Calculated properties

1. monoclinic PtHfS₄ (P2/m, no. 10), ε_[100] = -1.5%, uniaxial: PBE+D3(BJ) electron effective mass m* 0.42 m0
2. rhombohedral TiMoC₂ (R-3m, no. 166): PET-OMat-S (machine-learned potential) cell volume per atom 10.2 Å³ per atom
3. orthorhombic VTl₃Li₂F₉ (Pmc2₁, no. 26): r2SCAN meta-GGA magnetic moment per atom 0.07 μ_B/atom
4. ordered Hf₀.₅Ti₀.₅AsBr, 2D sheet: HSE06 hybrid DFT (remark: doubtful) CBM depth below vacuum 3.52 eV
5. orthorhombic ordered Si₀.₁₂₅Ge₀.₈₇₅ (Amm2, no. 38), ε_[010] = +2%, uniaxial: HSE06 hybrid DFT calculated band gap Eg 0.33 eV
6. D022 GaMn₃ (I4/mmm, no. 139), ε_[100] = +3%, uniaxial: PET-OMat-S (machine-learned potential) E(ε) − E(0) 2.270 meV per atom, uniaxial stress σ (positive in tension) 3.130 GPa
7. tetragonal ZrHfAs₃Se (P4mm, no. 99): PET-OMat-S (machine-learned potential) formation energy per atom -0.89 eV/atom
8. L12 AuAg3 (Pm-3m): DFT (PBE) Fermi-surface average of vF 10.48 10⁵ m/s, ħω_p (directional average) 8.231 eV, direction-averaged ρλ 9.771 10⁻¹⁶ Ω m²
9. L12 Al₃Lu: rSCAN Fermi-surface average of vF 8.062 10⁵ m/s
10. cubic ordered PbZr₀.₅Hf₀.₅O₃ (Fm-3m, no. 225): MACE-MPA-0 (machine-learned potential) cell volume per atom 14.6 Å³ per atom
11. orthorhombic NbTiGe₄ (Amm2, no. 38): PET-OMAD-S (machine-learned potential) Voigt–Reuss–Hill shear modulus 64.05 GPa, Young's modulus (Voigt–Reuss–Hill average) 163.6 GPa
12. PbCu2S2 (I4/mmm): r2SCAN meta-GGA bulk modulus B 79 GPa
13. trigonal CrTi₂N₃ (P-3m1, no. 164): LDA (VWN) magnetic moment per atom 0.30 μ_B/atom
14. In8P5As3 (Pm): DFT (PBE) (remark: doubtful: the gap is so narrow that the bands may be crossed or inverted) calculated band gap Eg 0.07 eV
15. pyrargyrite (silver thioantimonite) (R3c, no. 161), P = 1 GPa: DFT (PBE) calculated smallest direct gap 1.365 eV
16. orthorhombic bismuth oxybromide (Pnma, no. 62), (001) in-plane biaxial strain of +2.25%: r2SCAN meta-GGA (remark: without LO-TO splitting) highest-frequency Γ mode without LO–TO splitting 509 cm-1
17. GaAlAs2 (P3m1): DFT (PBEsol) single-crystal elastic constant C33 150.6 GPa, single-crystal elastic constant C44 32.26 GPa, νH 0.262, empirically estimated Vickers hardness 6.050 GPa, polycrystalline longitudinal sound velocity 5.254 km/s, polycrystalline shear wave velocity 2.985 km/s
18. triclinic ordered Hf₀.₇₅Zr₀.₂₅Se₂ (P-1, no. 2): rev-vdW-DF2 (remark: doubtful: it includes the strain energy of another functional's geometry) energy relative to the C2/m ordering -0.048 meV per atom
19. TaW (Cmmm): WC density of states within about 0.2 eV of the Fermi energy 0.699 states/eV per atom, Fermi-surface average of vF 6.723 10⁵ m/s
20. monoclinic ordered SnS₀.₅Se₁.₅ (Pm, no. 6), +2.4% [001] uniaxial strain, lateral dimensions fixed: HSE06 hybrid DFT (remark: doubtful: the k-points may have missed a band edge, or a crossing of bands) calculated smallest direct gap 1.540 eV
21. tetragonal NbWO₄ (P-42₁m, no. 113): DFT (PBE) crystallographic density Dx 8.038 g cm⁻³, average nearest-neighbour interatomic distance 2.012 angstrom, lattice parameter along the a axis 4.968 angstrom, length of lattice vector c 5.704 angstrom, mean Nb-site bond distance (CN = 6) 2.091 angstrom
22. tetragonal ordered CaTi₀.₅Zr₀.₅O₃ (P4/mmm, no. 123): DFT-LDA calculated band gap Eg 2.34 eV
23. monoclinic WTi₃Si₄ (Pm, no. 6): PET-OMAD-S (machine-learned potential) formation energy per atom -0.68 eV/atom
24. PtSSe, sheet: DFT (PBEsol) average nearest-neighbour interatomic distance 2.428 angstrom, vertical distance between the top and bottom atoms 2.524 angstrom, lattice parameter along the a axis 3.616 angstrom, mean Pt-site bond distance (CN = 6) 2.440 angstrom
25. beta-Sn (I41/amd), +0.5% biaxial strain in the (110) plane: GFN1-xTB (tight binding) E(ε) − E(0) 0.582 meV per atom, mean in-plane stress σ∥ (positive = tensile) 0.927 GPa
26. hexagonal TlScS₂ (P6₃/mmc, no. 194): GW (G₀W₀@PBEsol) calculated smallest direct gap 2.922 eV
27. orthorhombic SnSi₅ (Imm2, no. 44), (001) in-plane biaxial strain of -1%: DFT (PBEsol) (remark: without LO-TO splitting) highest-frequency Γ mode without LO–TO splitting 504 cm-1
28. TaNbC2 (P-6m2), -2.4% biaxial strain in the (11-20) plane: DFT (PBE) lattice parameter along the a axis 3.013 angstrom, length of lattice vector c 5.614 angstrom, crystallographic density Dx 10.99 g cm⁻³, average nearest-neighbour interatomic distance 2.235 angstrom, smallest first-neighbour distance of carbon 2.234 angstrom, maximum first-shell C–neighbour separation r_max 2.258 angstrom
29. orthorhombic ordered Sn₀.₅Ge₀.₂₅Si₀.₂₅O₂ (Cmmm, no. 65), ε_[010] = +0.75%, uniaxial: DFT (PBEsol) maximum first-shell Sn–neighbour separation r_max 2.096 angstrom, mean ε_trans -0.060 %
30. Sb₂Se₂Te, 2D sheet, isotropic in-plane strain of +2.25%: HSE06+D3(BJ) (remark: doubtful) CBM depth below vacuum 5.04 eV
31. beta-sodium disulfide: DFT (PBEsol) (remark: doubtful) reciprocal of the direction-averaged inverse hole effective mass 0.887 m0
32. zinc-blende silver iodide: GFN1-xTB (tight binding) cell volume per atom 36.0 Å³ per atom; vs experimental value: volume 34.31 Å³/atom (diffraction)